DFT results

[PET-OMat-S (machine-learned potential)] B1 lead monosulfide, uniaxial [001] strain of -1.5%: softest optical mode frequency at q = 0 (negative if unstable) = 39.34 cm^-1
[PBEsol] hexagonal PdCo [P-6m2]: density of states within about 0.2 eV of the Fermi energy = 1.029 states/eV per atom, mean carrier speed at the Fermi energy = 3.306 10⁵ m/s, degree of spin polarisation around E_F = -73.71 %, highest spin moment of any atom = 1.914 μ_B; vs lab value: PdCo (phase not stated): ordered moment 2 μB (for Co, neutron diffraction)
[HSE06] 2H-indium monoarsenide: calculated minimum direct energy gap = 0.193 eV; vs lab value: InAs (wurtzite, P63mc): band gap 0.44 eV (nanostructure, 300 K, polarized photocurrent spectroscopy)
[r²SCAN] orthorhombic TiSnCa2O6 [Pmm2]: softest optical mode frequency at q = 0 (negative if unstable) = 67.81 cm^-1
[SevenNet-l3i5 (machine-learned potential)] tetragonal TaBiSr2O6 [I4/m]: softest optical mode frequency at q = 0 (negative if unstable) = -127.2 cm^-1
[r²SCAN] SnSiC2 [P-6m2] (remark: doubtful): harmonic mean of the directional hole effective masses = 0.310 mₑ
[r²SCAN] MgCdSe2 [R3m], -1% biaxial strain in the (10-10) plane: calculated energy gap = 1.85 eV
[vdW-DF-C09] rhombohedral SnMg2GeO6 [R3], uniaxial [1-100] strain of +0.8% (remark: doubtful): harmonic mean of the directional hole effective masses = 1.886 mₑ
[PBE] tetragonal Sn2Ag3Ni3 [P-4m2], (110) biaxial strain, ε = -2%: density of states within about 0.2 eV of the Fermi energy = 0.534 states/eV per atom
[PBEsol] orthorhombic BiSrO2I [Cmcm], uniaxial [100] strain of -1.5%: softest optical mode frequency at q = 0 (negative if unstable) = 58.88 cm^-1
[MS2] Ni (nickel): net spin moment = 0.74 μB per atom; vs lab value: saturation moment per atom 0.6 μB (bulk)
[rev-vdW-DF2] SnPtS4 [P2/m]: average volume per atom = 20.7 Å3/atom
[PBEsol] HfTiO4 [P-4m2]: crystal density = 7.844 g/cm³, cell parameter a = 3.462 Å, length of lattice vector c = 5.127 Å; vs lab value: HfTiO4 (Pbcn): density 7.21 g/cm³
[PBE] trigonal Ca2SrF6 [P-3m1]: compression modulus = 71 GPa
[mBJ] Na2CaNI [P4/mmm], +1.5% uniaxial strain along [100]: calculated minimum direct energy gap = 1.311 eV
[HSE06@PBE] GaTe (gallium monotelluride), free-standing 2D crystal, uniaxially strained in-plane by +6%, normal to a shortest lattice vector, remaining dimensions unchanged: E_vac − E_CBM = 4.05 eV
[rev-vdW-DF2] rhombohedral NbSiCSn [R3m]: average volume per atom = 16.3 Å3/atom
[PBEsol] Sc5In2N7 [Immm]: formation energy from the elements = -1.41 eV atom⁻¹
[r²SCAN] rhombohedral SnPbP2 [R3m]: calculated minimum direct energy gap = 1.017 eV
[r²SCAN] tetragonal YSi2NbO8 [I-4] (remark: doubtful: it includes the strain energy of another functional's geometry): formation energy from the elements = -3.11 eV atom⁻¹
[r²SCAN] tetragonal GaLi2PTe [P4/mmm]: density of states within about 0.2 eV of the Fermi energy = 0.234 states/eV per atom
[PBEsol] orthorhombic Si2N2O (disilicon dinitride oxide) [Cmc2_1], (100) biaxial strain, ε = +3%: cell parameter a = 8.800 Å, cell parameter along the b axis = 5.687 Å, length of lattice vector c = 5.014 Å, crystal density = 2.652 g/cm³, mean nearest-neighbour distance = 1.678 Å, shortest center-to-vertex distance in the O coordination polyhedron = 1.631 Å; vs lab value: Si2N2O (Cmc21): a = 8.843, b = 5.473, c = 4.835 Å (diffraction, on the paper's own axes); unstrained Si2N2O (sinoite, Cmc21): density 2.84 g/cm³ (calculated from X-ray cell)
[PBE] trigonal AlScAg2O4 [P-3m1] (remark: without LO-TO splitting): ω_max(Γ) = 685 cm^-1
[r²SCAN] Ti2Hf2S4TeSe3, free-standing 2D crystal, uniaxial Δa/a_0 = -1.5%, with a the shortest lattice vector (remark: doubtful: the gap is so narrow that the bands may be crossed or inverted): calculated energy gap = 0.14 eV
[LDA] hexagonal Al9Co2K [P6/mmm]: softest optical mode frequency at q = 0 (negative if unstable) = 82.00 cm^-1
[LDA] GaSb (gallium(III) antimonide), uniaxial [111] strain of +1.5%: E_strain = 1.795 meV/atom, uniaxial tensile stress (negative in compression) = 1.496 GPa
[r²SCAN] rhombohedral InSc4N5 [R-3m], (0001) biaxial strain, ε = +2%: cell parameter a = 3.282 Å, length of lattice vector c = 38.80 Å, crystal density = 5.018 g/cm³, mean nearest-neighbour distance = 2.285 Å, shortest center-to-vertex distance in the In coordination polyhedron = 2.333 Å, distance from indium to the furthest atom in its first coordination sphere = 2.333 Å
[PET-OMat-S (machine-learned potential)] WC-type niobium(III) nitride: average volume per atom = 11.1 Å3/atom; vs lab value: volume 10.44 Å³/atom (diffraction)
[PBE+U] orthorhombic MnNaK4O4 [Pmmn]: cell parameter a = 7.922 Å, cell parameter along the b axis = 8.246 Å, length of lattice vector c = 5.986 Å
[LDA] rock salt rubidium bromide, uniaxial [001] strain of -1%: effective mass of electrons = 0.35 mₑ
[r²SCAN] hexagonal Mn4Ca5O12 [P-62m]: net spin moment = 0.67 μB per atom
[PBE] half-Heusler PtHfGe [F-43m]: compression modulus = 151 GPa